Simulation summary

rock-salt SnTe in Fm-3m, (001) surface, 9.6 Å film | SCAN (remark: doubtful: it includes the strain energy of another functional's geometry) | surface energy γ: 0.25 J/m^2
MnP-type IrSi in Pnma | SevenNet-l3i5 (machine-learned potential) | mean atomic volume: 14.3 Å³/atom; vs observed: volume 13.99 Å³/atom (diffraction)
PbLi2Sn in Fm-3m, (110) surface, 9.9 Å film | WC | calculated bandgap: 0.00 eV
wurtzite HgSe(11-20) surface, 6.5 Å thick layer | PBEsol | electron affinity (EA): 4.49 eV